matlockite (PbFCl) (P4/nmm) | PET-MAD-S 1.6 (machine-learned potential) | V/N: 20.5 Å3/atom; vs measured: volume = 20.32 Å³/atom (diffraction)
(0001)-oriented α-quartz SiO2 surface (#154), 9.1 Å thick | PBEsol | VBM depth below vacuum: 8.36 eV; vs measured: SiO2 (amorphous): ionisation energy = 9.4 eV
CdHgSSe (P3m1), neutral Se-on-Hg antisite, 36-atom cell, from the pure elements | PBE | formation enthalpy: 1.61 eV
ordered Al0.5Ga0.5N (#31) | PBE | density: 4.625 g cm⁻³ | average nearest-neighbor distance: 1.916 Å | a: 3.172 Å | unit cell dimension b: 5.495 Å | c: 5.137 Å | average distance from Al to its 4 nearest neighbors: 1.912 Å